Calculated properties

At the r2SCAN+D3(BJ) level, N2 Y1 Zr1 (P4/mmm) shows a calculated band-gap energy of 0.00 eV. According to r2SCAN+D3(BJ), TiGe2O6 (P-31m) has a static dielectric constant of 32.4. According to DFT (PBEsol), N6 Nb1 Zr5 (P4/mmm) has a bulk elastic modulus of 277 GPa. At the TM level, HfPtNiGa (P-6m2) shows a density of states within about 0.2 eV of the Fermi energy of 0.506 states/eV per atom. At the AM05 level, Cu4 Mo1 (R-3m) (remark: doubtful: it includes the strain energy of another functional's geometry) shows an enthalpy of formation of 0.17 eV atom⁻¹. At the HSE06 hybrid DFT level, FeN (iron mononitride) (I4/mmm) shows an average volume per atom of 9.5 Å³/atom. As measured, FeN (F-43m) has a volume of 9.99 Å³/atom (diffraction). According to DD-r2SCANH, Br6 Rb1 V1 (C2/m) (constrained to the CsVBr6 lattice) has a calculated band-gap energy of 1.45 eV. According to HSE06 hybrid DFT, BaSr2ZnSi2O8 (P-3m1) has an average volume per atom of 13.2 Å³/atom. At the MACE-MPA-0 (machine-learned potential) level, Al5 P4 Sb1 (Cm) shows a wavenumber of the lowest-lying optical phonon at the Brillouin zone centre (negative if imaginary) of 79.68 cm⁻¹. According to HISS, Be2Cd2S3Se (P3m1) has a calculated band-gap energy of 2.44 eV. According to DFT (PBEsol), Ba1 La1 O1 (P4/nmm) (remark: doubtful: it relaxed to a cell whose proportions differ from the given one's by over 8%) has an average volume per atom of 36.6 Å³/atom. According to r2SCAN meta-GGA, MnTe (manganese telluride) (P63mc) (constrained to the CdTe lattice) (remark: without LO-TO splitting) has a highest-frequency Γ mode without LO–TO splitting of 162 cm⁻¹. Experimentally, MnTe (F-43m) has a highest zone-centre phonon of 190 cm⁻¹ (film, 17 K, Raman scattering). At the HSE06 hybrid DFT level, Ge3 O8 Si1 (Immm) (constrained to the Sn3SiO8 lattice) shows a calculated direct gap Eg,dir of 1.579 eV. According to DFT-LDA, Ga1 In1 Pd1 Ru1 (Pmmm) has a density of states within about 0.2 eV of the Fermi energy of 0.403 states/eV per atom and an avg. Fermi velocity vF of 5.321 10⁵ m/s. At the DFT-LDA level, Cd1 Pb2 Sn1 Te4 (P4mm) (remark: doubtful: it includes the strain energy of another functional's geometry) shows an enthalpy of formation of -0.26 eV atom⁻¹. At the r2SCAN meta-GGA level, F2 H1 Na3 (Immm) shows a static dielectric constant of 5.6. According to DFT (PBEsol), Ba2 O6 Ta1 Zr1 (P4/mmm) has an enthalpy of formation of -3.18 eV atom⁻¹. According to PBEsol+DMFT, Ir4 Ni1 (R-3m) has a maximum dynamically screened moment of a d shell in the paramagnetic state of 0.186 μ_B, a largest unscreened (instantaneous) d-shell local moment of 1.060 μ_B and a quasi-particle mass in units of the bare band mass of 1.189. According to OFR2, Hf1 Mg2 Ta1 (P4/mmm) has an average volume per atom of 19.6 Å³/atom. According to r2SCAN meta-GGA, Mg2GaPN4 (Pmn21) (-1.6% biaxial strain in the (001) plane) has a wavenumber of the lowest-lying optical phonon at the Brillouin zone centre (negative if imaginary) of 156.5 cm⁻¹, an average high-frequency dielectric constant of 4.317 and a directionally averaged long-wavelength refractive index of 2.078. According to GFN1-xTB (tight binding), Sn3Ge8Si (P3m1) (+6.75% shear strain between [11-20] and [0001]) has an E_strained − E_unstrained of 7.593 meV per atom and a shear stress component of 1.366 GPa. According to r2SCAN meta-GGA, Mg1 O2 Zn1 (Pmmn) (biaxially strained by +3% in the (100) plane) has a distance from magnesium to the furthest atom in its first coordination sphere of 2.180 Å and an out-of-plane strain normal to (100) of -1.726 %. According to DFT (PBEsol), CsAgLi2Sn2S4 (Cm) has a Debye temperature ΘD from the average sound velocity of 114.5 K. At the r2SCAN meta-GGA level, Al3 Ir2 (I4/mmm) shows a density of 11.13 g/cc, a ⟨dNN⟩ of 2.580 Å, an a-axis lattice constant of 3.159 Å, a cell length c of 13.92 Å and an average Ir-site bond length (14 nearest neighbors) of 2.808 Å.